First-principles data

Calculations on MoHfSe4 (Pm, monoclinic) with r2SCAN with spin-orbit coupling yield a r2SCAN mean spin splitting at E<sub>F</sub> of 79 meV. With r2SCAN+rVV10, we obtain for Cs2TeF6 (Fm-3m) a ρ of 4.42 g/cc, an energy above the lowest-energy combination of other phases of 70 meV per atom and a cohesive energy of 3.68 eV/atom. With r²SCAN, we obtain for MgZn2-type Tc<sub>2</sub>Y a calculated energy band gap of 0.00 eV. With GGA-PBEsol, we obtain for the La<sub>4</sub>O<sub>15</sub>SrTi<sub>4</sub>(11-20) surface (P-3c1) an E<sub>surf</sub> of 1.08 J/m^2. Calculations on S phase (Al<sub>2</sub>CuMg) (wavelength: 532, thickness: 10) with GGA-PBEsol yield a chroma C* of 6, a total solar absorptance of a smooth, flat surface of 28 %, a T<sub>vis</sub> (daylight, 10 nm thick film) of 10 %, a spectral bandwidth of optical hyperbolicity of 0.00 eV and a reflectance contrast between polarisations at 532 nm of 11 points. With r²SCAN, we obtain for CIr<sub>7</sub>Ru<sub>2</sub> (P-3m1) a TD-DFT reflectivity R at λ = 58.4 nm of 32.0 %, a TD-DFT reflectivity R at λ = 30.4 nm of 2.37 %, a TDDFT absorption depth at 58.4 nm of 3.6 nm and a TDDFT absorption depth at 30.4 nm of 14.4 nm. Calculations on O<sub>4</sub>PtTi (Cmmm) with r²SCAN yield a net magnetic moment μ of 0.00 μ_B/atom. With GGA-PBEsol, we obtain for BaAcSb (I4/mmm) a phonon contribution to the resistivity at T = 300 K along the best-conducting axis of 71.54 μΩ·cm, a resistivity anisotropy ρ<sub>max</sub>/ρ<sub>min</sub> of 4.47, a phonon-limited electrical resistivity at 77 K from the Ziman formula of 22.24 μΩ·cm, a temperature coefficient of the phonon-limited resistivity at 300 K of 0.34 % per K, a Drude relaxation time at 300 K of 9.1 fs and a DFT-PBEsol intraband plasma frequency of 2.36 eV. With r2SCAN with spin-orbit coupling, we obtain for Zr3Te4 (Pm) a r2SCAN mean spin splitting at E<sub>F</sub> of 41 meV. With r²SCAN, we obtain for beta-ErH2 (Fm-3m) (remark: 4f moments left out) a net magnetic moment μ of 0.00 μ_B/atom. With r²SCAN, we obtain for Ca<sub>2</sub>Ga<sub>2</sub>Sb (R-3m) a mean atomic volume of 25.8 Å³/atom. Calculations on Ba<sub>4</sub>Bi<sub>3</sub>KO (I4/mcm) with Boltzmann equation in r2SCAN+rVV10 yield an average lattice thermal conductivity at 300 K from the Boltzmann transport equation with r2SCAN of 1.00 W/m-K, a minimum principal component of κ<sub>ph</sub>(300 K) from the BTE at the r²SCAN level of 0.99 W/m-K and a lattice thermal conductivity anisotropy ratio κ<sub>max</sub>/κ<sub>min</sub> at 300 K (BTE, r2SCAN) of 1.05. Experiment gives GaZr2 (I4/mcm) a formation enthalpy of -160 kJ/mol (give or take 0.022, by direct synthesis calorimetry). With GGA-PBEsol, we obtain for GaZr<sub>2</sub> (P6<sub>3</sub>/mmc) a heat of formation of -0.49 eV/atom. Calculations on NaSe<sub>2</sub>Y (R-3m) with HSE06 yield a calculated energy band gap of 2.68 eV. With r²SCAN, we obtain for MoMn (Pm-3m) a heat of formation of 0.23 eV/atom. Calculations on BaCd3In2 (P6/mmm) with GGA-PBE yield a calculated energy band gap of 0.00 eV. With r2SCAN+rVV10, we obtain for BiKP2Se6 (Pc, monoclinic) a net magnetic moment μ of 0.00 μ_B/atom. With r2SCAN+rVV10, we obtain for NaLaO2 (R-3m) a lowest optic-mode frequency ω<sub>opt</sub>,min of 112 cm⁻¹, a highest phonon frequency at Γ with the non-analytical term correction of 522 cm⁻¹ and a sodium vibration frequency with the remaining atoms frozen of 163 cm⁻¹. Calculations on GeLaSi (P-6m2) with r²SCAN yield a ρ of 5.76 g/cc and a density of states at the Fermi level of 0.74 per eV per atom. Calculations on AsRaS<sub>3</sub> (P2<sub>1</sub>/c) with HSE06 yield a calculated minimum vertical gap between the valence and conduction bands of 3.31 eV and a calculated E<sub>gap</sub> with SO coupling of 3.31 eV. Calculations on La2C2S (C2/m) with isotropic Eliashberg theory in PBEsol yield an isotropic Eliashberg T<sub>c</sub> of 2.9 K. With r2SCAN+rVV10, we obtain for Au<sub>3</sub>Rb<sub>2</sub>Tl (Pmma) a ρ of 9.30 g/cc, an energy above the lowest-energy combination of other phases of -25 meV per atom, a cohesive energy of 2.86 eV/atom and a density of states at the Fermi level of 0.09 per eV per atom. As measured, NaS2Sb (monoclinic, C2/c) has a band gap of 1.73 eV (powder, 300 K, UV-Vis diffuse reflectance). Calculations on NaS<sub>2</sub>Sb (P4<sub>1</sub>22) with HSE06 yield a calculated energy band gap of 1.54 eV. With r²SCAN, we obtain for half-Heusler MgPdSb (F-43m) a r2SCAN electron-phonon resistivity at 300 K in the lowest-resistivity direction of 10.36 μΩ·cm, a ρ<sub>max</sub>/ρ<sub>min</sub> over crystal directions in r2SCAN of 1, a phonon contribution to the resistivity at 77 K (Ziman formula, r2SCAN meta-GGA) of 1.82 μΩ·cm, a temperature coefficient of the phonon-limited resistivity at 300 K in r2SCAN of 0.36 % per K, a Drude relaxation time at 300 K of 12.0 fs and an unscreened plasma frequency ω<sub>p</sub> from the r²SCAN functional of 6.28 eV.